Fe2Pt3Ni (P2/m) | PBE | volume 13.8 Å³/atom
GeSb2S2Te2 (R3m), sheet, 1 layer | LDA (remark: doubtful) | electron affinity 4.97 eV
AlYO$_{3}$ (#167), (11$\bar{2}$0) surface, 7.9 Å film | r2SCAN | electron affinity 2.09 eV
Nb, (110) thin film, about 9 Å thick, with Au for the outermost Nb | PBE | work function 4.61 eV
kesterite-type SnZnCu$_{2}$S$_{4}$, Au incorporated on the Zn sublattice (AuZn), 1 in 4 | PBEsol | substitution energy 1.87 eV
NbScC$_{2}$ (#166) | PET-OMAD-S (machine-learned potential) | elastic constant C44 167.4 GPa
Ga$_{2}$In$_{3}$P$_{3}$As$_{2}$ (#44), (010) surface, 8.1 Å film | LDA | surface energy 0.76 J/m2
Mg10InAs (Amm2) | PBE+D3(BJ) | density of states within about 0.4 eV of the Fermi level 0.400 states/eV per atom
SiO2 (P1), neutral O vacancy (site 7 of 8), 24-atom cell, Si-rich | PBE | formation energy 1.36 eV
MoTiC$_{2}$ (#166), (10$\bar{1}$0) surface, 3.5 Å film | PBE | mean distance to the nearest neighbour 2.043 Å | distance between the film's outermost nuclei 2.435 Å | shortest distance between two atoms 2.009 Å
AlN, nanosheet | PBE+D3(BJ) | calculated band gap 2.92 eV
1T-HfSe$_{2}$, nanosheet, 2 layers | HSE06 | calculated band gap 1.10 eV [experimental value: bulk HfSe2 (P-3m1): band gap 1.1 eV]
InP, (10-10) film, about 10 Å thick, with As for the outermost P | LDA (remark: doubtful) | density of states within about 0.2 eV of the Fermi level 0.441 states/eV per atom
AlCuCoMn (#99), (110) surface, 4.2 Å film | PBE (remark: not the ground state) | magnetic moment 1.15 μB/atom
VCr$_{2}$Te$_{4}$ (#12), (001) surface, 6.1 Å film | PBE | work function 4.74 eV
zinc-blende CdS (F-43m), (110) surface, 8.4 Å film | PBE | mean distance to the nearest neighbour 2.508 Å | distance between the film's outermost nuclei 6.633 Å | shortest distance between two atoms 2.491 Å